{"formula": "AsSnTe2Zr2", "sg": "P-4m2", "xc": "rVV10", "formation enthalpy [eV atom⁻¹]": -0.7}
{"formula": "Cu2NSr4", "sg": "I4/mmm", "xc": "HISS", "calculated band gap Eg [eV]": 0.0}
{"formula": "GaN", "sg": "P42/mnm", "case": "at 8 GPa", "expt.": "GaN (zincblende, wurtzite) at ambient pressure: density = 6.1 g/cm³ (300 K)", "xc": "DFT-r2SCAN", "unit-cell parameter a [Å]": 5.390, "c lattice constant [Å]": 3.162, "mass density [g/cm³]": 6.053, "average nearest-neighbour interatomic distance [Å]": 1.894, "minimum first-shell distance around Ga [Å]": 1.894, "maximum first-shell bond length around gallium [Å]": 1.958}
{"formula": "BeCd2Se4Zn", "sg": "R3m", "xc": "DFT-PBEsol", "remark": "without LO-TO splitting", "highest Γ-point phonon frequency [cm⁻¹]": 520}
{"formula": "ScZrNi2", "sg": "Fm-3m", "xc": "PBEsol+DMFT", "max. long-lived d moment (PM state) [μ_B]": 0.072, "highest instantaneous on-site magnetic moment of the d electrons [μ_B]": 1.032, "mass enhancement m*/m": 1.152}
{"formula": "NbVW2", "sg": "Fm-3m", "xc": "DFT-HSE06", "remark": "without LO-TO splitting", "highest Γ-point phonon frequency [cm⁻¹]": 280}
{"formula": "InSb2Se", "sg": "P-1", "xc": "DFT-PBEsol", "remark": "doubtful", "b lattice parameter [Å]": 7.146}
{"formula": "Cu5S4Te", "sg": "R3m", "xc": "DFT-HSE06", "formation enthalpy [eV atom⁻¹]": -0.1}
{"formula": "AgRhW2", "sg": "Pmm2", "xc": "DFT-HSE06", "K0 [GPa]": 266}
{"formula": "hcp Fe", "sg": "P63/mmc", "case": "+0.75% biaxial strain in the (11-20) plane", "xc": "DFT (LDA)", "DOS within ~0.2 eV of EF [states/eV per atom]": 1.154, "mean Fermi velocity ⟨vF⟩ [10⁵ m/s]": 3.901, "strain energy Es [meV atom⁻¹]": 2.437, "average in-plane stress (tensile positive) [GPa]": 5.438}
{"formula": "CdO", "sg": "Fm-3m", "case": "-1.5% biaxial strain in the (110) plane", "expt.": "unstrained CdO (rocksalt, Fm-3m): highest zone-centre phonon = 262 cm⁻¹ (infrared measurements)", "xc": "DFT-PBEsol", "remark": "without LO-TO splitting", "highest Γ-point phonon frequency [cm⁻¹]": 294}
{"formula": "CoRh7", "sg": "Fm-3m", "xc": "DFT-r2SCAN", "remark": "not the ground state", "unit-cell parameter a [Å]": 7.560, "mass density [g/cm³]": 11.98, "average nearest-neighbour interatomic distance [Å]": 2.673}
{"formula": "La2S2Se", "sg": "Immm", "xc": "DFT-PBEsol", "formation enthalpy [eV atom⁻¹]": -2.1}
{"formula": "Pt2CuAs", "sg": "Fm-3m", "xc": "r²SCAN-L", "volume per atom [Å3/atom]": 15}
{"formula": "C3In2N6", "sg": "C2/m", "xc": "optB88-vdW", "average electron effective mass [m_e]": 0.57}
{"formula": "ordered Rb0.5K0.5BiF4", "sg": "C2/m", "xc": "DFT-r2SCAN", "remark": "doubtful", "reciprocal of the direction-averaged inverse hole effective mass [m_e]": 3.548}
{"formula": "Y2VAsO8", "sg": "I-4m2", "xc": "LDA+U", "volume per atom [Å3/atom]": 13}
{"formula": "CsS2V", "sg": "C2/c", "xc": "DFT-r2SCAN", "remark": "doubtful", "lowest zone-centre optic mode frequency (negative when imaginary) [cm⁻¹]": 44.70}
{"formula": "ordered Sn0.1Ge0.3Si0.6", "sg": "R3m", "xc": "DFT-HSE06", "calculated band gap Eg [eV]": 0.6}
{"formula": "orthorhombic BMo", "case": "+0.5% equibiaxial strain in (010)", "xc": "DFT (LDA)", "DOS within ~0.2 eV of EF [states/eV per atom]": 0.440, "mean Fermi velocity ⟨vF⟩ [10⁵ m/s]": 5.945, "strain energy Es [meV atom⁻¹]": 0.881, "average in-plane stress (tensile positive) [GPa]": 2.990}
{"formula": "Al2F7K", "sg": "Cmmm", "xc": "DFT-PBEsol", "average electron effective mass [m_e]": 0.52}
{"formula": "CuPd2Ta", "sg": "I4/mmm", "xc": "DFT-r2SCAN", "remark": "doubtful", "intraband plasma energy for polarisation parallel to the c axis [eV]": 2.407}
{"formula": "MgO6Ta2", "sg": "P42/mnm", "case": "+1.5% equibiaxial strain in (001)", "expt.": "MgO6Ta2 (P42/mnm): optical gap = 4.28 eV (at an unstated temperature, from the absorption edge in transmission, on a single crystal)", "xc": "DFT-HSE06", "calculated lowest direct band-gap energy E_dir [eV]": 4.378}
{"formula": "F2FeO2Sr2", "sg": "I4/mmm", "xc": "DFT-PBEsol", "elastic stiffness coefficient c13 [GPa]": 56.56, "elastic stiffness coefficient c33 [GPa]": 148.1, "elastic stiffness coefficient c44 [GPa]": 45.49, "highest spin moment of any atom [μ_B]": 2.723, "isotropic Poisson ratio (VRH)": 0.270, "longitudinal wave velocity of the polycrystalline aggregate [km s⁻¹]": 5.729}